| Crystal | Space group | Case | Method | Cell volume per atom [Å^3/atom] | lab value |
|---|---|---|---|---|---|
| cubic BaSnO3 | Pm-3m | +1.2% biaxial strain in the (110) plane | rigid-ion Morse (force field) | 14 | unstrained BaSnO3 (Pm-3m): volume = 13.87 Å³/atom (diffraction) |
| Si6Ge3CSn2 | Cm | - | PBE | 22 | - |
| Ni<sub>4</sub>SiGeO<sub>8</sub> | F-43m | (001) biaxial strain, ε = -1.5% | CHGNet 0.3.0 (machine-learned potential) | 10 | - |
| scandium aluminate (ScAlO<sub>3</sub>) | Cm | -1.6% uniaxial deformation along [100] | SevenNet-l3i5 (machine-learned potential) | 11 | unstrained ScAlO3 (Pnma): volume = 9.30 Å³/atom (283 K, diffraction) |
| Zr4Bi5P3 | Pm | - | PET-OMat-S (machine-learned potential) | 25 | - |
| MoReS<sub>4</sub> | R3m | 4.5 GPa | PBE+D3(BJ) | 16 | - |
| B2 PtZr | - | - | LAK | 19 | volume = 18.13 Å³/atom (diffraction) |
| AuAg<sub>2</sub>Bi<sub>2</sub> | Cmce | - | PET-OMAD-S (machine-learned potential) | 22 | - |
| calcite-type gallium borate | R-3c | (0001) biaxial strain, ε = +1% | PBEsol | 9 | unstrained GaBO3 (R-3c): volume = 8.53 Å³/atom (100 K, diffraction) |
| K<sub>2</sub>PbAs<sub>2</sub> | Ibam | - | PET-OMAD-S (machine-learned potential) | 35 | - |
| NbRu<sub>4</sub>MoC<sub>6</sub> | P-6m2 | +4.5% uniaxial deformation along [0001] | PBEsol | 10 | - |
| NaBiH<sub>6</sub> | R-3 | - | MACE-MPA-0 (machine-learned potential) | 14 | - |
| Hg4ZnTe5 | I-4m2 | +2.25% biaxial strain in the (110) plane | AM05 | 35 | - |
| Sn2Pb3SeTe4 | Cm | - | PBEsol | 32 | - |
| W<sub>3</sub>MoO<sub>12</sub> | P4mm | 12 GPa | LDA | 13 | - |
| Sn5STe4 | I4/mmm | +0.5% biaxial strain in the (001) plane | PET-OMAD-S (machine-learned potential) | 30 | - |